{"compound": "(PH₄)Br·3HF", "space_group": "R3", "method": "r²SCAN+rVV10", "shear modulus [GPa]": 3, "Young's modulus [GPa]": 9}
{"compound": "In₂SiS", "space_group": "P3m1", "method": "DFT-r2SCAN", "density [g/cm³]": 4.37, "energy above competing phases [meV/atom]": 162, "cohesive energy [eV/atom]": 3.30, "states at Fermi level [per eV per atom]": 0.16}
{"compound": "nevskite (BiSe)", "method": "rev-vdW-DF2", "net magnetic moment [μB/atom]": 0.0}
{"compound": "Ce2GeN4", "space_group": "Fd-3m", "method": "DFT-r2SCAN", "calculated band gap [eV]": 0.0}
{"compound": "Mn5Fe4As2Se5", "space_group": "C2/m", "method": "DFT-r2SCAN", "remark": "the magnetic order is undecided", "largest atomic moment [μB]": 4.37, "magnetisation [T]": 0.00, "size of the spin polarisation at Fermi level [%]": 0.00, "lead of parallel spins over the best other order [meV per magnetic atom]": -41}
{"compound": "Al₂Zr₃", "space_group": "P4₂/mnm", "method": "DFT-PBEsol", "volume [Å³/atom]": 20}
{"compound": "zinc-blende ZnS", "method": "r²SCAN+rVV10", "formation energy [eV/atom]": -1.0, "experiment": "formation enthalpy -206 kJ/mol (298 K, thermochemical tables)"}
{"compound": "HfGeSe₃", "space_group": "Pnma", "system": "(102) facet", "method": "r²SCAN+rVV10", "surface energy [J/m2]": 0.2}
{"compound": "IrRe₈W", "space_group": "Amm2", "method": "DFT-r2SCAN", "net magnetic moment [μB/atom]": 0.0}
{"compound": "ZnCdSe₂", "space_group": "I4̄2d", "method": "DFT-HSE06", "volume [Å³/atom]": 26}
{"compound": "BiTl", "space_group": "Pm3̄m", "system": "(310) facet", "method": "DFT-r2SCAN", "surface energy [J/m2]": 0.0}
{"compound": "anatase-type ZrO₂", "space_group": "I4₁/amd", "method": "DFT-r2SCAN", "density [g/cm³]": 4.75, "cohesive energy [eV/atom]": 7.48, "experiment": "ZrO2 (phase not stated): density 6.1 g/cm³ (ceramic, hot isostatically pressed), cohesive energy 7.6 eV per atom"}
{"compound": "LiCuO2", "space_group": "R-3m", "method": "r²SCAN+U with the gap of HSE06, with independent particles", "film's extinction coefficient k at 365 nm": 2.02, "film's refractive index n at 365 nm": 3.99}
{"compound": "La3Cu3BiSb3", "space_group": "R3c", "method": "DFT-HSE06", "calculated band gap [eV]": 0.5}
{"compound": "Al₃CdCuSb₂Te₃", "space_group": "Imm2", "method": "r²SCAN+rVV10", "bulk modulus [GPa]": 53}
{"compound": "Sc₂YN₃", "space_group": "P3̄m1", "method": "DFT-HSE06", "formation energy [eV/atom]": -1.9}
{"compound": "AlInZnS₄", "space_group": "Imma", "method": "r²SCAN+rVV10", "calculated band gap [eV]": 2.0}
{"compound": "Cd₃Sb₂O₈", "space_group": "C2/m", "method": "DFT-r2SCAN", "density [g/cm³]": 6.61, "energy above competing phases [meV/atom]": 57, "cohesive energy [eV/atom]": 3.83}
{"compound": "ZnCd₂Te₃", "space_group": "P4₂/mmc", "system": "(212) facet", "method": "r²SCAN+rVV10", "surface energy [J/m2]": 0.2}
{"compound": "Mo₅Sc₄C₉", "space_group": "P6̄m2", "system": "spin-orbit: if heavy", "method": "linear response in r²SCAN", "electron-phonon coupling λ": 1.79}
{"compound": "SnAl₂In₂Te₄", "space_group": "C2", "method": "r²SCAN+rVV10", "bulk modulus [GPa]": 30}
{"compound": "AlCo₃Cu₄O₈", "space_group": "P2/m", "method": "Meep, on r²SCAN+U with the gap of HSE06", "wire-grid extinction ratio at 248 nm [dB]": 49.3, "wire-grid transmittance at 248 nm [%]": 41}
{"compound": "PbSrBa", "space_group": "Pnma", "method": "DFT-r2SCAN", "formation energy [eV/atom]": -0.8}
{"compound": "Co2Fe4TeSe5", "space_group": "Pmm2", "method": "DFT-r2SCAN", "shear modulus [GPa]": 13, "Young's modulus [GPa]": 32}
{"compound": "VCrFe₂O₆", "space_group": "R3", "method": "r²SCAN+U", "calculated band gap [eV]": 1.0}
{"compound": "GaInN₂", "space_group": "Pmc2₁", "method": "r²SCAN+rVV10", "shear modulus [GPa]": 77, "Young's modulus [GPa]": 201}
{"compound": "Ni₂CoHoB₂", "space_group": "Cmmm", "method": "DFT-r2SCAN", "volume [Å³/atom]": 11}
{"compound": "Nb₂MgBa₃O₉", "space_group": "P3̄m1", "method": "Meep, on r²SCAN with the gap of HSE06", "wire-grid extinction ratio at 193 nm [dB]": 37.3, "wire-grid transmittance at 193 nm [%]": 25}
{"compound": "InAgGeTe₄", "space_group": "I4̄", "method": "DFT-r2SCAN", "density [g/cm³]": 5.53, "energy above competing phases [meV/atom]": 16, "cohesive energy [eV/atom]": 2.83}
{"compound": "SnCd₃Na₂O₆", "space_group": "P3₁12", "system": "(112̄4) facet", "method": "DFT-r2SCAN", "ionization energy [eV]": 4.9}
{"compound": "K6ThB48", "space_group": "Pm-3m", "method": "DFT-r2SCAN", "contrast of the reflectance between polarisations at 555 nm [points]": 0}
{"compound": "Cd₄AgP₁₁", "space_group": "F4̄3m", "system": "(110) facet", "method": "DFT-r2SCAN", "surface energy [J/m2]": 0.2}